Calculated properties

Q: What does DFT-LDA give for B2 AlIr (space group Pm3̄m) ([110] axis strained uniaxially by +2%)?
A: The density of states within about 0.2 eV of the Fermi energy is 0.364 states/eV per atom, the average Fermi velocity is 3.795 10⁵ m/s, the strain energy per atom is 5.727 meV atom⁻¹ and the uniaxial stress (tension positive) is 6.485 GPa.

Q: What does HSE06+D3 give for Ga5Al3Se7S (space group P3m1) (at 2 GPa)?
A: The lattice parameter a is 3.688 Å, the unit cell dimension c is 31.37 Å, the volumetric mass density is 4.559 g/cm³, the average nearest-neighbor distance ⟨d_NN⟩ is 2.418 Å, the shortest bond length from Se to its first coordination sphere is 2.416 Å and the longest Se bond length in the first coordination shell is 2.436 Å.

Q: What does r²SCAN+rVV10 give for Sb₃ScSe₄Te₂ (space group Cm) ([010] axis strained uniaxially by -1%)?
A: The harmonic mean of the directional hole effective masses is 0.606 m_0.

Task: estimate the DFT (PBEsol) result for AuPbBi (space group F-43m).
Answer: volume 27.8 Å^3/atom

Task: estimate the hybrid DFT (HSE06) result for Pt₂Se₅TeZr (space group Cm).
Answer: theoretical band-gap energy 0.92 eV

Task: estimate the HSE06+D3(BJ) result for S₃Se₃Sn₂Ta (space group P3m1) (lattice fixed to that of TaPt₂S₃Se₃).
Answer: theoretical band-gap energy 0.00 eV

In experiments on unstrained Ti3Ir (Pm-3n), the band gap is 0 eV (a metal, no gap).
Task: estimate the hybrid DFT (HSE06) result for A15 Ti3Ir (space group Pm-3n) (+2.25% uniaxial strain along [110], other dimensions held).
Answer: theoretical band-gap energy 0.00 eV

Q: What does DFT-LDA give for FeGa₂Pt (space group P4/mmm) (lattice fixed to that of FeNiGa₂)?
A: The density of states within about 0.2 eV of the Fermi energy is 0.403 states/eV per atom, the average Fermi velocity is 3.486 10⁵ m/s and the maximum site-projected spin moment is 0.000 μB.

Q: What does PET-MAD-S 1.6 (machine-learned potential) give for MgHg2ZnTe4 (space group R3m)?
A: The lowest zone-center optical phonon frequency (negative if imaginary) is -31.48 cm⁻¹.

Q: What does DFT-LDA give for HfPtS4 (space group P1) (at 3 GPa)?
A: The effective mass of electrons is 0.64 m_0.

Task: estimate the r²SCAN-L result for Al₂Pd₅U (space group I4/mmm).
Answer: net magnetic moment μ 0.30 μB per atom

Task: estimate the OFR2 result for Ni3FePt4 (space group P4/mmm) (remark: doubtful: it includes the strain energy of another functional's geometry).
Answer: ΔE_f -0.13 eV per atom

Q: What does DFT (PBEsol) give for Na2ZnBr4 (space group Cmmm) (remark: without LO-TO splitting)?
A: The highest optical phonon frequency at Γ is 215 cm⁻¹.

Q: What does PET-OMAD-S (machine-learned potential) give for Ge₃In₂Mg₃ (space group Immm)?
A: The volume is 20.8 Å^3/atom.

Task: estimate the SevenNet-0 (machine-learned potential) result for CuSiZr (space group P6₃/mmc) (remark: without LO-TO splitting).
Answer: highest optical phonon frequency at Γ 328 cm⁻¹

Q: What does DFT (PBEsol) give for F₆Li₂Nb (space group P312)?
A: The density of states within about 0.2 eV of the Fermi energy is 1.554 states/eV per atom.